{"compound": "MgGa2S2Se2", "space_group": "C2", "system": "+0.75% biaxial strain in the (001) plane", "method": "DFT-PBEsol", "calculated band gap Eg [eV]": 2.20}
{"compound": "Na2PtO2", "space_group": "Immm", "system": "+1.5% uniaxial strain along [001], other dimensions held", "method": "DFT-HSE06", "remark": "doubtful: the k-points may have missed a band edge, or a crossing of bands", "calculated band gap Eg [eV]": 3.14}
{"compound": "hexagonal WS2", "method": "B3PW91", "calculated band gap Eg [eV]": 2.03, "experiment": "band gap = 1.4 eV (indirect, bulk)"}
{"compound": "alpha-cristobalite SiO2", "space_group": "P41212", "system": "+1% biaxial strain in the (110) plane", "method": "DFT-PBEsol", "calculated band gap Eg [eV]": 6.06, "experiment": "unstrained SiO2 (amorphous, fused silica): band gap = 8.9 eV"}
{"compound": "SnSSe", "space_group": "P-3m1", "system": "-2.4% biaxial strain in the (0001) plane", "method": "PBE0@PBE", "calculated band gap Eg [eV]": 1.96, "experiment": "SnSSe (alloy, P-3m1): band gap = 1.59 eV (nanostructure, diffuse reflectance)"}
{"compound": "B3AlN2P2", "space_group": "P3m1", "method": "DFT-PBE", "calculated band gap Eg [eV]": 0.72}
{"compound": "HfSn3S8", "space_group": "P-4m2", "system": "at 6 GPa", "method": "DFT (LDA)", "calculated band gap Eg [eV]": 0.00}
{"compound": "10H-SiC", "space_group": "P3m1", "method": "HSE06@PBE", "calculated band gap Eg [eV]": 2.94, "experiment": "SiC (phase not stated): band gap = 2.86 eV (single crystal, 300 K, optical absorption)"}
{"compound": "RbLuSeTe", "space_group": "Pmm2", "method": "PW91", "calculated band gap Eg [eV]": 1.68}
{"compound": "CdZnO2", "space_group": "R-3m", "system": "on the lattice of MgZnO2", "method": "DFT-PBEsol", "calculated band gap Eg [eV]": 0.41}
{"compound": "ordered Mg0.5Zn0.5O", "space_group": "P3m1", "method": "HSE06@PBE", "calculated band gap Eg [eV]": 3.39, "experiment": "Mg0.5Zn0.5O (alloy): band gap = 4.5 eV (film)"}
{"compound": "ordered HgSe0.8Te0.2", "space_group": "I-4m2", "system": "-3% uniaxial strain along [001], other dimensions held", "method": "DFT-PBEsol", "calculated band gap Eg [eV]": 0.00}
{"compound": "InGa3Se4", "space_group": "Cm", "system": "+1.6% biaxial strain in the (100) plane, other dimensions held", "method": "HSE06@PBE", "calculated band gap Eg [eV]": 1.09}
{"compound": "β-pyrochlore CsOs2O6", "method": "DFT-HSE06", "calculated band gap Eg [eV]": 0.00, "experiment": "band gap = 0 eV (β-pyrochlore, a metal, no gap)"}
{"compound": "Ga2AlP3", "space_group": "P6_3mc", "method": "DFT-PBE", "calculated band gap Eg [eV]": 1.43}
{"compound": "BiPbAsI2", "space_group": "P-6m2", "method": "rVV10", "calculated band gap Eg [eV]": 0.00}